Simulation summary

formula & space group & system & method & calculated lowest direct bandgap [eV] & measured \\
\hline
cubic MgO2 & - & -3% biaxial strain in the (001) plane & evGW0@PBEsol & 8.154 & MgO2 (Pa-3): optical gap 4.41 eV (nanostructure, UV-Vis absorption) \\
4H-SnS2 & P63mc, #186 & at 3 GPa & rev-vdW-DF2 & 1.166 & SnS2 (P-3m1) at ambient pressure: smallest direct gap 2.88 eV (optical measurement) \\